First-principles data

When orthorhombic iron tetraboride (under uniaxial strain of +3% in the [010] direction, other dimensions fixed) is calculated with OFR2, the N(E) within ~0.2 eV of EF is 0.353 states/eV per atom, the strain energy per atom is 14.16 meV/atom and the uniaxial normal stress (compression negative) is 20.95 GPa.

We ran r2SCAN meta-GGA on AuHgNi10 [C2/m] (strained +6.75% in shear between [010] and [100]) and found that its net magnetic moment μ is 0.56 Bohr magnetons per atom.

When SnGe3SSe3 [Cm] is calculated with DFT (PBEsol), the incompressibility is 47 GPa.

When GaAlAu2Se4 [I222] is calculated with PET-MAD-S 1.6+D3(BJ) (machine-learned potential), the incompressibility is 28 GPa.

When C10HgMn2O10 [P-1] is calculated with HSE06 hybrid DFT, the theoretical smallest valence-to-conduction band gap at the same k-point is 3.781 eV.

When Al2Cu2ZnSe6 [P1] is calculated with PET-OMat-S (machine-learned potential), the formation enthalpy is -0.53 eV per atom.

When Pt4Mg2B [Cmmm] (-3% isotropic strain within the (001) plane) is calculated with r2SCAN meta-GGA, the cell parameter a is 4.046 Å, the b is 11.54 Å, the unit-cell edge length c is 4.303 Å, the crystallographic density Dx is 13.88 g/cm³, the mean NN distance is 2.246 Å and the smallest first-neighbour distance of platinum is 2.023 Å.

When WCrV8 [C2/m] is calculated with MACE-MPA-0 (machine-learned potential), the incompressibility is 216 GPa.

We ran rev-vdW-DF2 on MgBaPF [P4/nmm] and found that its formation enthalpy is -2.15 eV per atom.

When Sn5Si3 [P-4m2] (strained +1.12% in shear between [110] and [001]) is calculated with BEEF-vdW, the theoretical electronic band gap is 0.00 eV.

When SnPdS4 [P2/m] is calculated with HSE06+D3(BJ) (remark: doubtful: it includes the strain energy of another functional's geometry), the formation enthalpy is -0.42 eV per atom.

We ran r2SCAN meta-GGA on SnPb4S5 [R-3m] (strained +6.75% in shear between [11-20] and [1-100]) and found that its theoretical electronic band gap is 0.00 eV. In the lab, unstrained Pb0.8Sn0.2S (alloy, Pnma) shows a band gap of 1.22 eV (295 K, diffuse reflectance).

We ran r2SCAN meta-GGA on InIrCa2O6 [C2/m] (remark: doubtful: two programs disagree under PBEsol) and found that its spin polarization P close to the Fermi level is -99.91 %.

When Co2Fe4SiGe [P-4m2] (strained +6.75% in shear between [001] and [100]) is calculated with PBEsol+DMFT, the max. long-lived d moment (PM state) is 2.481 μB and the highest instantaneous on-site magnetic moment of the d electrons is 2.701 μB.

When Pb2Co2Ba [I4/mmm] is calculated with PET-OMat-S (machine-learned potential), the average volume per atom is 24.8 A^3/atom.

When Mn2CaCs2Te4 [C2/m] ((010) biaxial strain, ε∥ = +2.4%, ε⊥ = 0) is calculated with HSE06 hybrid DFT, the theoretical smallest valence-to-conduction band gap at the same k-point is 2.807 eV and the maximum spin magnetic moment on a single atom is 4.449 μB.